Calculated properties

Be3Cd3S5Se in P3m1 by DFT (r2SCAN) → V/N 20.1 Å3/atom
LaIrSi in P4/nmm by DFT (PBEsol) → V/N 20.6 Å3/atom [expt.: LaIrSi (P213): volume = 21.47 Å³/atom (diffraction)]